DFT results

- BaO6PbTi2 (Amm2, orthorhombic), +1.6% uniaxial deformation along [001]: GGA-PBEsol maximum distance from Ba to its first-shell neighbors 2.990 angstrom, avg. transverse strain εT -0.213 %
- GeO8TiZr2 (Cm, monoclinic), -3.6% (010) biaxial strain, out-of-plane dimension fixed: GGA-PBEsol ΔE vs. the undeformed cell 48.52 meV per atom, average in-plane stress (σxx + σyy)/2 (tensile > 0) -17.68 GPa
- In3GaP4 (Amm2), +3.38% shear strain between [100] and [010]: GGA-PBEsol lowest zone-center optical phonon frequency (negative if imaginary) 50.87 1/cm
- tetragonal sodium niobium oxide (P4/mbm, tetragonal): SevenNet-0 (machine-learned potential) volume 12 Å³ per atom [observed: NaNbO3 (Pbcm): volume 11.92 Å³/atom (diffraction)]
- In3GaTe2S2 (P3m1), +1.5% biaxial strain in the (0001) plane: optB88-vdW volume 31 Å³ per atom
- LuO9Ta3 (P21/m, monoclinic), -2.25% equibiaxial strain in (100): PET-OMAD-S (machine-learned potential) ΔE vs. the undeformed cell 10.19 meV per atom, average in-plane stress (σxx + σyy)/2 (tensile > 0) -6.094 GPa
- BCoNi (Fmmm, orthorhombic): LDA average DOS within approximately ±0.2 eV of the Fermi level 0.860 states/eV per atom, spin polarisation of the electronic states near the Fermi level -13.22 %, highest spin magnetic moment among all atomic sites 0.526 μB
- GaInO6Zn3 (R3m, rhombohedral), +3.6% equibiaxial strain in (0001): GGA-PBEsol (remark: doubtful: the differences between the cells may be largely numerical noise or rounding) electron effective mass 0.17 m_0 [observed: unstrained GaInO6Zn3 (R-3m): electron mass 0.2 m_e (Seebeck coefficient against carrier density)]
- AgAl2Cu (P4/mmm, tetragonal): GGA-PBE average DOS within approximately ±0.2 eV of the Fermi level 0.351 states/eV per atom, mean Fermi velocity ⟨vF⟩ 9.173 10⁵ m/s
- In2ScAl2N5 (R3m): r²SCAN calculated E_gap 1.4 eV
- NiFe (C2/m): LAK average DOS within approximately ±0.2 eV of the Fermi level 0.691 states/eV per atom, mean Fermi velocity ⟨vF⟩ 3.843 10⁵ m/s, spin polarisation of the electronic states near the Fermi level -62.38 %, highest spin magnetic moment among all atomic sites 3.017 μB [observed: Fe0.5Ni0.5 (alloy, Fm-3m): ordered moment 2.6 μB (for Fe, neutron diffraction and magnetometry)]
- MgZn (P-6m2), +0.75% biaxial strain in the (0001) plane: r²SCAN (remark: without LO-TO splitting) highest Γ-point phonon frequency 261 1/cm
- Ge3ZrO8 (P-4m2), on the lattice of Hf3ZrO8: r²SCAN (remark: doubtful: the gap is so narrow that the bands may be inverted) reciprocal of the direction-averaged inverse hole effective mass 0.235 m_0
- AsGa2N (P-4m2, tetragonal): GGA-PBEsol cell length a 3.595 angstrom, c 5.077 angstrom, density ρ 5.780 g/cm^3, average nearest-neighbor distance 2.134 angstrom, minimum distance from As to its nearest neighbors 2.368 angstrom, maximum distance from As to its first-shell neighbors 2.368 angstrom
- BaSrO2 (R-3m): PET-MAD-S 1.6 (machine-learned potential) lowest zone-center optical phonon frequency (negative if imaginary) 78.40 1/cm
- Cl6NaPb2Rb (P4/mmm, tetragonal): PBE+D3 reciprocal of the direction-averaged inverse hole effective mass 0.229 m_0
- PbGe7 (P3m1): GGA-PBEsol average DOS within approximately ±0.2 eV of the Fermi level 0.127 states/eV per atom
- Heusler FeRu2Sn: BLYP volume 16 Å³ per atom [observed: volume 14.91 Å³/atom (diffraction)]
- PZO (P4mm, tetragonal): HSEsol calculated E_gap 3.1 eV
- In2SiSnTi12 (P-6m2, hexagonal): GGA-PBEsol lowest zone-center optical phonon frequency (negative if imaginary) 89.61 1/cm
- AlNb2O8Sc (C222, orthorhombic), +1.2% equibiaxial strain in (010): GGA-PBEsol calculated E_gap 1.9 eV
- AgCl2Cu (P3m1, trigonal), 2 GPa: PET-OMAD-S (machine-learned potential) (remark: without LO-TO splitting) highest Γ-point phonon frequency 297 1/cm
- L10 PdPt (P4/mmm, tetragonal), +1.5% (001) biaxial strain, out-of-plane dimension fixed: PET-OMat-S (machine-learned potential) (remark: without LO-TO splitting) highest Γ-point phonon frequency 185 1/cm
- CdTe2Zn (Pmn21, orthorhombic): PET-OMAD-S (machine-learned potential) volume 31 Å³ per atom
- vanadium disilicide (I4/mmm, tetragonal): GGA-PBEsol volume 13 Å³ per atom [observed: VSi2 (P6422): volume 12.82 Å³/atom (diffraction)]
- hexagonal close-packed nickel, -2.4% equibiaxial strain in (11-20): CHGNet 0.3.0 (machine-learned potential) ΔE vs. the undeformed cell 11.51 meV per atom, average in-plane stress (σxx + σyy)/2 (tensile > 0) -6.277 GPa
- Ru2TiW (P4/mmm, tetragonal): MACE-MPA-0 (machine-learned potential) arithmetic mean of the Voigt and Reuss shear moduli 122.4 GPa, Hill-averaged Young's modulus 320.4 GPa, elastic tensor component C11 436.9 GPa, elastic tensor component C12 145.8 GPa, elastic tensor component C13 219.5 GPa, elastic tensor component C33 496.5 GPa
- B6N5P (R3, rhombohedral), -3.6% (0001) biaxial strain, out-of-plane dimension fixed: GGA-PBEsol average nearest-neighbor distance 1.563 angstrom, minimum distance from P to its nearest neighbors 1.776 angstrom, maximum distance from P to its first-shell neighbors 1.804 angstrom
- epsilon-dititanium nitride, -1.5% uniaxial deformation along [100]: GGA-PBE (remark: without LO-TO splitting) highest Γ-point phonon frequency 630 1/cm
- C15 CaPd2 (Fd-3m): LDA average DOS within approximately ±0.2 eV of the Fermi level 0.575 states/eV per atom
- AlN3Sc2 (P-3m1, trigonal): SevenNet-0 (machine-learned potential) volume 10 Å³ per atom
- Mn3S4 (Fd-3m, cubic): RPBE (remark: not the ground state) calculated E_gap 0.0 eV